According to DFT (PBE), AlBN2 (Cm) (+1% biaxial (001) strain at constant perpendicular cell length) has a strain energy of 2.769 meV per atom and an average in-plane normal stress (+ tensile, − compressive) of 5.158 GPa.

According to PET-OMAD-S+D3(BJ) (machine-learned potential), defect chalcopyrite ZnGa2S4 (-2% (001) biaxial strain) has a volume per atom of 19 Å3/atom.

At the DFT (PBE) level, ZrSiSe (P4/nmm) shows an elastic constant C44 of 75.07 GPa, a Poisson's ratio from the Hill-averaged bulk and shear moduli of 0.207, an isotropic aggregate V_P of 5.130 km/s, a speed of sound (shear waves, polycrystal) of 3.117 km/s and a Debye temperature from elastic wave velocities of 385.4 K.

At the DFT (PBE) level, Ta2V2GeSi7 (Imm2) shows a volume per atom of 14 Å3/atom.

According to r2SCAN+D3(BJ), the niobium tungsten molybdenum selenide NbW2MoSe8 (Pmm2) (-0.75% (010) biaxial strain) (remark: doubtful: the average over energy may be far from the value at the Fermi level itself, and can even change the other way) has a D(E) averaged from about 0.4 eV below to about 0.4 eV above E_F of 0.237 states/eV per atom.

According to DFT (LDA), the indium antimonide InSb (F-43m) (constrained to the GaSb lattice) has an isotropic shear modulus μ (Hill approximation) of 19.12 GPa, a Hill Young's modulus E_H of 54.16 GPa, an elastic constant C11 of 123.4 GPa, an elastic constant C12 of 100.6 GPa and an elastic constant C44 of 26.99 GPa. When unstrained InSb (zincblende, F-43m) is measured, the shear modulus is 24.2 GPa (isotropic polycrystal average) and the Young's modulus is 61.9 GPa (isotropic polycrystal average).

According to DFT (PBEsol), the hafnium zirconium oxide HfZrO4 (P-4m2) (uniaxially strained by +1% along [001]) has an electron effective mass of 0.85 m_0.

According to DFT (r2SCAN), MgZn2O3 (Imm2) has a maximum first-shell O–neighbour separation r_max of 1.982 Å.

According to DFT (PBE), the cadmium zinc oxide CdZn3O4 (P-43m) has a volume per atom of 13 Å3/atom.

At the GFN1-xTB (tight binding) level, diamond cubic Sn (remark: without LO-TO splitting) shows an ω_max(Γ) of 215 1/cm. As measured, Sn (alpha-Sn, diamond structure, Fd-3m) has a highest zone-centre phonon of 197 cm⁻¹ (film, Raman spectroscopy).

At the hybrid DFT (HSE06) level, the lanthanum scandium oxide LaScO3 (P-3m1) (constrained to the LaYO3 lattice) shows a theoretical E_g (direct) of 4.633 eV. When unstrained LaScO3 (Pnma) is measured, the band gap is 6.0 eV (onset of optical conductivity).

At the DFT (PBE) level, LiCaAgAl intermetallic (F-43m) shows a bulk modulus of 42 GPa.

According to DFT (r2SCAN), Cd4P6ICl (C2) (+1.6% (010) biaxial strain) has a volume per atom of 24 Å3/atom.

At the HSE06@PBE level, the sodium tantalum niobium oxide Na2TaNbO6 (Pmm2) shows a theoretical E_g (direct) of 4.047 eV.

At the DFT (r2SCAN) level, the cesium manganese copper fluoride Cs4MnCu3F12 (Im-3m) shows a magnetic moment per atom of 0.3 μB per atom.

At the DFT (PBE) level, the lithium tin fluoride Li2SnF6 (P-31m) (uniaxially strained by +1% along [11-20]) (remark: without LO-TO splitting) shows an ω_max(Γ) of 529 1/cm.

At the DFT (r2SCAN) level, the strontium lead tin oxide Sr2PbSnO6 (I4/m) (pressurized to 6 GPa) shows an a of 5.685 Å, a c-axis lattice parameter of 8.370 Å, a crystal density of 7.331 g/cm³, a mean NN distance of 2.150 Å and an average of the 6 shortest interatomic distances from the Pb site of 2.130 Å.

According to RPBE, orthorhombic OsB2 (Pmmn) has a D(E) averaged from about 0.2 eV below to about 0.2 eV above E_F of 0.208 states/eV per atom.

At the DFT (PBEsol) level, the manganese nickel copper antimonide Mn2NiCuSb2 (R3m) (uniaxially strained by -0.8% along [0001]) shows a D(E) averaged from about 0.2 eV below to about 0.2 eV above E_F of 0.395 states/eV per atom, a spin polarisation of the electronic states near the Fermi level of -5.20 %, a largest single-site spin moment (m_max) of 3.842 Bohr magnetons, a strain energy of 0.505 meV per atom and a longitudinal stress in uniaxial tension (+) or compression (−) of -1.088 GPa.

According to optB88-vdW, the tin cadmium telluride SnCdTe2 (R3m) (applied [1-100]–[11-20] shear of +3%) has a strain energy of 1.167 meV per atom and a tangential stress of 0.333 GPa.

According to rev-vdW-DF2, Bi2OSe2 (P4/nmm) has a theoretical bandgap of 0.8 eV.

According to rev-vdW-DF2, cubic GeS (Fm-3m) has a crystal density of 4.391 g/cm³, a mean NN distance of 2.705 Å, an a of 5.410 Å and a minimum pair distance r_min around Ge sites of 2.705 Å. Experiment gives GeS (amorphous) a density of 3.31 g/cm³ (freshly precipitated powder).

At the DFT (PBE) level, the nickel mercury germanide Ni2Hg3Ge (Fd-3m) shows an E_form of 0.1 eV/atom.

At the DFT (PBE) level, Ga3Ni3P4Cl4 (Imm2) shows an E_form of -0.4 eV/atom.

At the DFT (PBEsol) level, Fe2PtNi (R3m) (remark: doubtful) shows a spin polarisation of the electronic states near the Fermi level of -65.43 %.

At the DFT (PBEsol) level, the scandium titanium carbide ScTiC2 (R-3m) (uniaxially strained by -2% along [0001]) shows an a of 3.156 Å, a c-axis lattice parameter of 15.26 Å, a crystal density of 4.424 g/cm³, a mean NN distance of 2.194 Å, a shortest Ti–neighbor distance in the first coordination shell of 2.165 Å and a maximum first-shell Ti–neighbour separation r_max of 2.165 Å.

According to DFT (PBEsol), Hf3ZrC4 (P4/mmm) has an E_form of -1.0 eV/atom.

According to DFT (PBE), TiSSe (R3m) (remark: doubtful: it includes the strain energy of another functional's geometry) has an E_form of -1.1 eV/atom.

At the MACE-MPA-0 (machine-learned potential) level, Sr5Sb3O12 (P-1) (+1.6% axial strain along [010] at fixed cross-section) shows a strain energy of 2.072 meV per atom and a longitudinal stress in uniaxial tension (+) or compression (−) of 2.781 GPa.

At the DFT (PBE) level, altaite (PbTe) (-1.5% biaxial (110) strain at constant perpendicular cell length) (remark: without LO-TO splitting) shows an ω_max(Γ) of 48 1/cm. In the lab, unstrained PbTe (rock salt, Fm-3m) shows a highest zone-centre phonon of 18 cm⁻¹ (5 K, optical spectroscopy).

At the DFT (PBE) level, CaTiCo10 (P6/mmm) (-4.5% biaxial strain in the (0001) plane) (remark: doubtful) shows a D(E) averaged from about 0.4 eV below to about 0.4 eV above E_F of 1.335 states/eV per atom, a spin polarisation of the electronic states near the Fermi level of -62.11 %, a largest single-site spin moment (m_max) of 1.517 Bohr magnetons, a strain energy of 52.16 meV per atom and an average in-plane normal stress (+ tensile, − compressive) of -15.52 GPa.

At the DFT (PBEsol) level, a sheet of MoS2 (+1.6% uniaxial strain in its plane, at right angles to a shortest lattice vector) shows an IP of 6.0 eV.